Crystal; Space group; Case; Theory; Result; expt.
AgCaYZn; F-43m, cubic; -; HSE06; calculated bandgap 0.0 eV; -
CGe₃Sn₆; R3m, rhombohedral; under 1.5 GPa pressure; r2SCAN; DOS near EF (about ±0.2 eV) 0.133 states/eV per atom; -
CuLaP; P6₃/mmc, hexagonal; -; SevenNet-0 (machine-learned potential); average volume per atom 20 A^3/atom; -
L12 Pd₃Sn; Pm-3m, cubic; (001) in-plane biaxial strain of +2.4%; AM05; average volume per atom 16 A^3/atom; unstrained Pd3Sn (Pm-3m): volume = 15.61 Å³/atom (diffraction)